Computed values

crystal	space group	system	method	remark	ΔEf [eV/atom]	measured
AgLi₂Sn	Fm3̄m, No. 225	-	DFT-PBE	-	-0.32	-
Ag₂Cu₃NiSn₂	Pm, No. 6	-	MACE-MPA-0 (machine-learned potential)	-	0.03	-
BaSrAl7Ge	P4mm	-	DFT-PBE	-	-0.26	-
CHfN₂Nb₂	P3m1, No. 156	-	DFT-PBEsol	-	-1.24	-
Hf4CdAlC2	P-6m2	-	MACE-MPA-0 (machine-learned potential)	-	-0.68	-
Al₃InO₆	Pm, No. 6	-	DFT (r2SCAN)	-	-2.72	-
GeGa2Te4	I-4m2	-	LAK	doubtful: it includes the strain energy of another functional's geometry	0.08	-
SeTeZn₂	R3m, No. 160	-	DFT-PBE	doubtful: it includes the strain energy of another functional's geometry	-0.54	-
α-quartz GeO2	P3221	-	DFT (r2SCAN)	doubtful: it includes the strain energy of another functional's geometry	-1.75	formation enthalpy = -132.58 kcal/mol (hexagonal, 298 K, fluorine bomb calorimetry)
Cl₄MgZn	P2/m, No. 10	-	rVV10	-	-1.69	-
C₂GeSi₄Sn	Cm, No. 8	-	DFT-PBEsol	-	0.45	-
tetragonal zirconium trialuminide	-	-	PET-OMat-S (machine-learned potential)	-	-0.47	formation enthalpy = -196 kJ/mol (Knudsen effusion)
BaO₆SrZr₂	Amm2, No. 38	Amm2 starting geometry	DFT (LDA)	doubtful: it includes the strain energy of another functional's geometry	-3.63	-
GeS₄Y₂	I4̄m2, No. 119	-	DFT-PBEsol	doubtful: it includes the strain energy of another functional's geometry	-1.54	-
PtNiCuAl3	P3m1	-	TPSS	doubtful: it includes the strain energy of another functional's geometry	-0.63	-
AlGaO₃	R3c, No. 161	-	DFT-PBE	-	-2.38	-